Computed values

* HfVCN (#160): GGA-PBEsol DOS within ~0.2 eV of E_F 0.440 states/eV per atom, average band velocity magnitude at E_F 4.099 10⁵ m/s
* ordered Mg0.5Zn0.5O (#166), +2% strain along the [1-100] axis, no transverse cell relaxation: PET-OMAD-S (machine-learned potential) lowest zone-centre optic mode frequency (negative when imaginary) 152.4 1/cm
* InSbNP (#156), biaxially strained by +1% in the (0001) plane: r²SCAN+D3(BJ) computed lowest direct band-gap energy E_dir 0.469 eV
* Pb2Ge3C5 (#5): MACE-MPA-0 (machine-learned potential) cell volume per atom 14.3 Å³/atom
* Au: LDA K_0 195 GPa; vs lab value: bulk modulus 171 GPa (isothermal)
* HfVPtSe6 (P3m1): PBE+D3(BJ) ρ_calc 7.750 g/cm3, mean nearest-neighbor separation 2.562 Å, a 3.642 Å, c-axis lattice parameter 16.75 Å, average of the 6 shortest interatomic distances from the V site 2.538 Å
* TiPb2SiO6 (#225): LDA (remark: doubtful) electron effective mass m* 1.58 m0
* ZnO (#216): HSE computed lowest direct band-gap energy E_dir 2.377 eV; vs lab value: band gap 3.27 eV (zinc blende)
* B2 NiAl (Pm-3m): GGA-PBE DOS within ~0.2 eV of E_F 0.431 states/eV per atom, VRH shear modulus G 69.63 GPa, aggregate Young's modulus Y (VRH) 182.1 GPa, elastic stiffness coefficient c11 199.6 GPa, elastic stiffness coefficient c12 137.0 GPa, elastic stiffness coefficient c44 117.9 GPa; vs lab value: shear modulus 76 GPa, Young's modulus 188 GPa (B2, polycrystal, 298 K, stoichiometric), C11 211.5 GPa (single crystal), C12 143 GPa (B2, single crystal, 298 K), C44 112.1 GPa (B2)
* WMg2GeO6 (#146): mBJ direction-averaged hole mass m_h (harmonic mean) 2.242 m0
* Cu2PbPAs (P4mm): LDA+SOC computed band gap E_g 0.00 eV
* MnZnRbF6 (#74): r²SCAN magnetization M 0.00 μB/atom